DFT results

Ti (Fm-3m) by TPSS => elastic stiffness c44 63.46 GPa
B2 AuZn by r2SCAN => elastic stiffness c44 51.87 GPa, Hill-averaged Poisson ratio 0.421; vs measured: C44 66.6 GPa (single crystal, 0 K, resonant ultrasound spectroscopy)
Mn2PdCdSb2 (R3m) by PET-OMat-S (machine-learned potential) (remark: not the ground state) => elastic stiffness c44 6.61 GPa
PbSnS2 (R-3m) by PET-OMat-S (machine-learned potential) => elastic stiffness c44 42.79 GPa
C4 Nb1 Si3 (P3m1) by MACE-MPA-0 (machine-learned potential) => elastic stiffness c44 76.30 GPa
Sn7Si5 (P3m1) by SevenNet-l3i5 (machine-learned potential) => elastic stiffness c44 12.30 GPa
Ag3 Au1 I4 (P3m1) by PET-OMAD-S+D3(BJ) (machine-learned potential) => elastic stiffness c44 11.70 GPa
Co3 Cu3 Mn1 Nb1 (P-4m2) by SevenNet-l3i5 (machine-learned potential) => elastic stiffness c44 50.05 GPa
ordered Zr₀.₅Ti₀.₅S₂ (P-3m1) by PBE+D3(BJ) => elastic stiffness c44 15.52 GPa, Hill-averaged Poisson ratio 0.199
Ge1 Mg1 Ni4 (P-6m2) by PET-OMat-S (machine-learned potential) => elastic stiffness c44 16.01 GPa, Hill-averaged Poisson ratio 0.382, v_L (polycrystal) 5.150 km/s, transverse sound velocity v_t of the polycrystalline aggregate 2.253 km/s, elastic Debye temperature θ_D 329.7 K
ordered Cd₀.₈Zn₀.₂Te (R3m) by PET-MAD-S 1.6 (machine-learned potential) => elastic stiffness c44 10.87 GPa, Hill-averaged Poisson ratio 0.346, v_L (polycrystal) 3.179 km/s, transverse sound velocity v_t of the polycrystalline aggregate 1.541 km/s, elastic Debye temperature θ_D 159.5 K
NbP (I41md) by MACE-MPA-0+D3(BJ) (machine-learned potential) => elastic stiffness c44 111.7 GPa, Hill-averaged Poisson ratio 0.296, v_L (polycrystal) 7.860 km/s, transverse sound velocity v_t of the polycrystalline aggregate 4.230 km/s, elastic Debye temperature θ_D 569.3 K; vs measured: C44 109 GPa (tetragonal non-centrosymmetric, single crystal, 77 K, ultrasound pulse-echo)
ReMnAl2Pb2 (P-4m2) by PET-OMat-S (machine-learned potential) => elastic stiffness c44 45.83 GPa
Al1 Ba2 O6 Ta1 (P4/mmm) by PET-OMat-S (machine-learned potential) => elastic stiffness c44 120.0 GPa, Hill-averaged Poisson ratio 0.230, v_L (polycrystal) 6.290 km/s, transverse sound velocity v_t of the polycrystalline aggregate 3.725 km/s, elastic Debye temperature θ_D 519.3 K
F4 In1 Na1 (R-3m) by PET-MAD-S 1.6 (machine-learned potential) => elastic stiffness c44 35.58 GPa, Hill-averaged Poisson ratio 0.318, v_L (polycrystal) 4.799 km/s, transverse sound velocity v_t of the polycrystalline aggregate 2.478 km/s, elastic Debye temperature θ_D 354.1 K
NbCr4C5 (R-3m) by PET-OMat-S (machine-learned potential) => elastic stiffness c44 155.8 GPa, Hill-averaged Poisson ratio 0.255, v_L (polycrystal) 8.024 km/s, transverse sound velocity v_t of the polycrystalline aggregate 4.604 km/s, elastic Debye temperature θ_D 729.5 K
Ge3 S2 Se1 (P-3m1) by PET-OMAD-S (machine-learned potential) => elastic stiffness c44 60.05 GPa, Hill-averaged Poisson ratio 0.276, v_L (polycrystal) 4.822 km/s, transverse sound velocity v_t of the polycrystalline aggregate 2.682 km/s, elastic Debye temperature θ_D 328.6 K
In4GaAs2Sb3 (R3m) by PET-OMAD-S (machine-learned potential) => elastic stiffness c44 19.08 GPa
Ag2InSb (P4/mmm) by PET-OMat-S (machine-learned potential) => elastic stiffness c44 4.13 GPa, Hill-averaged Poisson ratio 0.444, v_L (polycrystal) 2.822 km/s, transverse sound velocity v_t of the polycrystalline aggregate 0.899 km/s, elastic Debye temperature θ_D 108.5 K
CdMg4S5 (R3m) by SevenNet-0 (machine-learned potential) => elastic stiffness c44 17.92 GPa
ordered Ta₀.₅Nb₀.₅MoCo₄ (P3m1) by MACE-MPA-0 (machine-learned potential) => elastic stiffness c44 77.46 GPa, Hill-averaged Poisson ratio 0.327, v_L (polycrystal) 5.682 km/s, transverse sound velocity v_t of the polycrystalline aggregate 2.880 km/s, elastic Debye temperature θ_D 414.1 K
Al1 As1 B1 Sb1 (R3m) by PET-OMAD-S (machine-learned potential) => elastic stiffness c44 41.18 GPa, Hill-averaged Poisson ratio 0.248, empirical-model Hv 7.272 GPa, v_L (polycrystal) 5.500 km/s, transverse sound velocity v_t of the polycrystalline aggregate 3.183 km/s, elastic Debye temperature θ_D 384.5 K
Cd1 Cl6 Cs2 Sn1 (P4/mmm) by PET-OMAD-S (machine-learned potential) => elastic stiffness c44 8.34 GPa
Al3 As1 Bi2 (P3m1) by PET-OMat-S (machine-learned potential) => elastic stiffness c44 23.97 GPa, Hill-averaged Poisson ratio 0.256, v_L (polycrystal) 3.879 km/s, transverse sound velocity v_t of the polycrystalline aggregate 2.220 km/s, elastic Debye temperature θ_D 236.3 K